Calculated properties

Within DFT (PBEsol), rhombohedral HfNbO4 [R-3m] is found to have a ΔE_f of -3.04 eV per atom.

Within DFT-LDA, monoclinic H2CdSnO4 [Pm] is found to have a ΔE_f of -1.54 eV per atom.

rhombohedral MgSiO3 (magnesium metasilicate) [R32] was studied in MACE-MPA-0 (machine-learned potential), where its ΔE_f equals -2.75 eV per atom. As measured, MgSiO3 (Pbca) has a formation enthalpy of -1546 kJ/mol (298.15 K, critical evaluation of calorimetric and phase-equilibrium data).

tetragonal ZrRuNiSi2 [I-4m2] was studied in revPBE (remark: doubtful: it includes the strain energy of another functional's geometry), where its ΔE_f equals -0.76 eV per atom.